## 15R-ZnS, biaxially strained by +4.5% in the (0001) plane, cell otherwise fixed
HSE06 results
remark: doubtful: a label or description may not fit the structure that was computed
computed Eg (direct): 2.956 eV
measured: unstrained ZnS (cubic, F-43m): band gap = 3.68 eV (298 K)

## B2 RhGa (Pm-3m, #221)
WC results
V/N: 14 Å3/atom
measured: volume = 13.55 Å³/atom (diffraction)

## PtRh (R-3m)
PBEsol results
density of states within about 0.4 eV of the Fermi energy: 1.543 states/eV per atom
highest Gamma-point phonon wavenumber of the calculated cell: 232.8 cm^-1

## Li2 Ra1 S4 Si1 (I-42m, #121)
PET-MAD-S 1.6 (machine-learned potential) results
V/N: 23 Å3/atom